{"compound": "NaVSi2O6", "space_group": "C2/c", "lab value": "bulk modulus 114.7 GPa (single crystal, single-crystal XRD in diamond-anvil cell to 11 GPa)", "method": "PBE0", "bulk modulus B0 [GPa]": 121}